DFT results

## trigonal ordered MoS₀.₅Se₁.₅ [P3̄m1, no. 164], P3̄m1 ordered phase, 5% dissimilar pairs
DFT-LDA results
remark: doubtful: it includes the strain energy of another functional's geometry
total energy with respect to the P3m1-ordered phase: 1.323 meV atom⁻¹

## hexagonal ordered In₀.₂₅Ga₀.₇₅N [P6₃mc, no. 186]
r2SCAN meta-GGA results
theoretical band gap: 1.53 eV
experimental value: In0.25Ga0.75N (alloy, P63mc): band gap 2.55 eV (film, 105 nm, 295 K, optical transmission)

## orthorhombic BiCu₆In [Pmm2, no. 25]
DFT (PBE) results
formation energy from the elements: 0.09 eV per atom

## trigonal BGaInSb₃ [P3m1, no. 156]
RPBE results
DOS near E_F (about ±0.2 eV): 0.103 states/eV per atom

## LiBSe2 [P3m1], +3% biaxial strain in the (0001) plane
DFT-LDA results
lattice parameter a: 3.610 Å
c: 6.382 Å
D_calc: 4.049 g/cm3
mean NN distance: 2.099 Å
shortest center-to-vertex distance in the Se coordination polyhedron: 1.897 Å
distance from selenium to the furthest atom in its first coordination sphere: 2.263 Å

## rhombohedral C₂MoTi [R3̄m, no. 166]
DFT-LDA results
remark: doubtful: it includes the strain energy of another functional's geometry
formation energy from the elements: -0.53 eV per atom

## cubic zirconium(IV) telluride (ZrTe₂) [Pa3̄, no. 205]
PBE+D3(BJ) results
V/N: 29.4 Å3/atom

## Cu2InAlO4 [P-3m1]
SevenNet-l3i5 (machine-learned potential) results
V/N: 12.1 Å3/atom

## orthorhombic MoNbSe₈W₂ [Pmm2, no. 25], -2.4% [001] uniaxial strain
DFT-LDA results
remark: doubtful: the average over energy may be far from the value at the Fermi level itself, and can even change the other way
DOS near E_F (about ±0.4 eV): 0.276 states/eV per atom

## 2H-SiC [P63mc], +1.5% biaxial strain in the (0001) plane, other dimensions held
DFT (PBE) results
lowest zone-center optical phonon frequency (negative if imaginary): 269.6 1/cm

## orthorhombic bismuth(III) telluride (Bi₂Te₃) [Pnma, no. 62]
DFT (PBE) results
theoretical E_g^dir: 0.686 eV
experimental value: Bi2Te3 (R-3m): smallest direct gap 0.18 eV

## trigonal CMoNNb [P3m1, no. 156]
r2SCAN meta-GGA results
DOS near E_F (about ±0.2 eV): 0.150 states/eV per atom